PBEsol predicts that MgNi2O3 (P-3m1) (-3% biaxial strain in the (0001) plane, other dimensions held) has a maximum site-projected spin moment of 1.555 μ_B, a strain energy E_s of 25.55 meV per atom and a half-trace of the in-plane stress tensor (compression negative) of -15.64 GPa.
PBE+U predicts that Ba2CaMn3O9 (Cmm2) has a maximum site-projected spin moment of 3.240 μ_B.
r2SCAN predicts that ReCuPt4Ga2 (R-3m) (remark: doubtful) has a maximum site-projected spin moment of 1.851 μ_B.
LAK predicts that alpha-SrMnO3 (P63/mmc) (remark: not the ground state) has a maximum site-projected spin moment of 2.824 μ_B. When SrMnO3 (Pm-3m) is measured, the ordered moment is 2.6 μB (for Mn, 77 K, neutron diffraction).
PBEsol gives MnPtO3 (R3c) a maximum site-projected spin moment of 3.833 μ_B.
PBE gives V10RuPd4 (P42/mnm) a maximum site-projected spin moment of 0.000 μ_B.
HSE06 gives HfVSe4 (P21/c) a maximum site-projected spin moment of 1.655 μ_B.
WC gives Hf2ZrVO8 (Pmm2) a maximum site-projected spin moment of 0.881 μ_B.